Calculated properties

formula; symmetry; system; theory; result; lab value
Nd2TeS2; P-3m1; -; DFT-r2SCAN; formation energy from the elements -2.19 eV per atom; -
LaSbO4; P21/c; (100) surface; DFT-r2SCAN; r2SCAN molecular adsorption energy of NH₃ -0.83 eV; -
TiMn2; P63/mmc; -; DFT-r2SCAN; "largest local moment 2.88 Bohr magnetons; magnetisation μ0M 0.00 T; magnitude of the spin polarization at the Fermi level 0.00 %"; -
Tl2CdSnTe4; I-42m; -; r2SCAN+rVV10; "ρ_calc 7.28 g cm⁻³; energy above the lowest-energy combination of other phases -16 meV atom⁻¹; atomisation energy per atom 2.80 eV per atom"; -
Ta63MoN64; I4/mmm; -; DFT-r2SCAN; atomic volume 10.8 Å³ per atom; -
K₂MgZnF₆; P4/mmm; -; DFT-r2SCAN; "rigidity modulus 45 GPa; elastic modulus 114 GPa"; -
mullite-type Bi₂Ga₄O₉(201) surface; -; -; DFT-r2SCAN; surface energy 1.03 J m-2; -
strontium germanate; P1̄; -; DFT-HSE06; calculated bandgap energy 5.25 eV; SrGeO3 (cubic perovskite, Pm-3m): band gap = 2.8 eV
AlHf₄N₃(101̄0) surface; P6₃/mmc; -; DFT-r2SCAN; workfunction 3.09 eV; -
Ca2NiPtP2; Pmc21; -; r2SCANh; atomic volume 18.6 Å³ per atom; -
Nb₅Te₂; I4/mmm; metal: Li; r2SCAN+rVV10; "reduction limit V_red (vs. Li) 1.24 V; gravimetric lithium storage capacity in the initial reduction step 149 mAh/g"; -
hexagonal Sb2Te; P-3m1; (01-13) surface; r2SCAN+rVV10; surface energy 0.46 J m-2; -
BaGa2Sb2; Pnma; -; r2SCAN+rVV10; atomic volume 29.1 Å³ per atom; volume = 29.04 Å³/atom (293 K, diffraction)
V₄C₃; Cmmm; -; DFT-r2SCAN; "ρ_calc 5.77 g cm⁻³; energy above the lowest-energy combination of other phases 64 meV atom⁻¹; atomisation energy per atom 6.51 eV per atom; density of states at the Fermi energy 0.61 per eV per atom"; -
Nb₄Ru(010) surface; C2/m; -; DFT-r2SCAN; workfunction 4.39 eV; -
AgMgGaTe₃; Cm; -; r2SCAN+rVV10; bulk modulus B0 44 GPa; -